Crystal  Space group  System  Functional  Remark  Result  experiment
SrAg5  P6/mmm  +1.5% biaxial strain in the (11-20) plane  SCAN+rVV10  -  volume 21 Å³ per atom  unstrained SrAg5 (P6/mmm): volume = 21.29 Å³/atom (diffraction)
orthorhombic GeSiC  Imm2, no. 44  ε = +3% along [100], all other strain components zero  optB88-vdW  -  computed smallest direct gap 0.180 eV  -
Ba4PtP  P2/m  +1% biaxial strain in the (010) plane, other dimensions held  HSE  without LO-TO splitting  highest zone-center phonon frequency 204 cm⁻¹  -
triclinic Ti2Sn2Te3SSe4  P1, no. 1  -  GGA-PBEsol  -  volume 30 Å³ per atom  -
3C-SiC  -  shear strain of +2.25% between the [110] and [001] directions  Vashishta (force field)  -  energy relative to the unstrained cell 2.237 meV/atom; shear stress 3.075 GPa  -
AgMgSbO4  I-4  -  MACE-MPA-0 (machine-learned potential)  -  shear modulus (Hill average) 12.01 GPa; Young's modulus (Hill average) 32.95 GPa; elastic constant C11 63.64 GPa; elastic constant C12 37.55 GPa; elastic constant C13 38.06 GPa; elastic constant C33 43.27 GPa  -
tetragonal Ag5Al  P4/mmm, no. 123  3 GPa  GGA-PBEsol  -  density of states within about 0.2 eV of the Fermi level 0.282 states/eV per atom  -
tetragonal PtNi2Co3  P4/mmm, no. 123  -  BEEF-vdW  -  volume 12 Å³ per atom  -